Calculated properties

compound, symmetry, case, method, remark, result, experiment
triclinic AgC4NH3I, P-1, -, r2SCAN+D4, -, computed largest spacing between adjacent energy levels near the Fermi level 1.767 eV; computed HOMO-LUMO gap 1.767 eV, "optical gap = 2.92 eV (powder, diffuse reflectance)"
BaRh2Zn2, I4/mmm, "Sr substituting for Ba, 1 in 5", r2SCAN+SOC, doubtful: it includes the strain energy of another functional's geometry, energy of substitution -0.2 eV, -
orthorhombic Ga8Au4ReMn3, Fmm2, -, r2SCAN, -, magnetization M 0.6 Bohr magnetons per atom, -
L12 Pd3Pu, Pm-3m, "(111)-oriented surface, 4.7 Å thin film", r2SCAN, -, electronic density of states near the Fermi level (within about 0.2 eV) 3.628 states/eV per atom, -
rock-salt thulium arsenide, Fm-3m, -, LDA, -, computed bandgap energy 0.0 eV, -
orthorhombic AgIrMoW, Pmm2, -, r2SCAN, -, electronic density of states near the Fermi level (within about 0.2 eV) 0.742 states/eV per atom, -
orthorhombic NiCdF4, Cmmm, -, HSE06, doubtful, mh* (harmonic average over directions) 7.133 m₀, -
GaAl5N6, P3m1, -, r2SCAN, -, a 3.118 Å; length of lattice vector c 15.05 Å, -
monoclinic Mo2TiZrC4, C2/m, "(010)-oriented surface, 6.2 Å thin film", HSE06, doubtful: it includes the strain energy of another functional's geometry, E_surf 3.1 J/m^2, -
tetragonal MnSi2 (manganese disilicide), I4/mmm, -, SevenNet-0 (machine-learned potential), -, ΔEf -0.4 eV per atom, -
Ga2AlAs3, I-4m2, "Si substituting for Ga, under -1.2% of biaxial strain in the (001) plane, 1 in 10", LDA, doubtful: it includes the strain energy of another functional's geometry, energy of substitution 1.4 eV, -
orthorhombic MgB4 (magnesium tetraboride), Pnma, "(001)-oriented surface, 11.1 Å thin film", PBEsol, doubtful, WF 3.9 eV, -
orthorhombic MgRb2ClBr3, Immm, "(100)-oriented surface, 10.0 Å thin film", PBEsol, -, electron affinity 2.1 eV, -
monoclinic Zn2KRb3Ge2, Pm, "neutral germanium vacancy (V_Ge) (site 2 of 2), cell size N_atoms = 32", LDA, -, net spin magnetisation per cell 0.000 μ_B; maximum local spin moment 0.000 μ_B, -
SrPd2ZnAl, I-4m2, "(100) surface, 8.3 Å film", rev-vdW-DF2, doubtful: it includes the strain energy of another functional's geometry, E_surf 1.1 J/m^2, -
trigonal AgFrGeF6, P312, "neutral fluorine interstitial (F_i), cell size N_atoms = 27", r2SCAN, -, largest host-atom relaxation distance 0.919 Å, -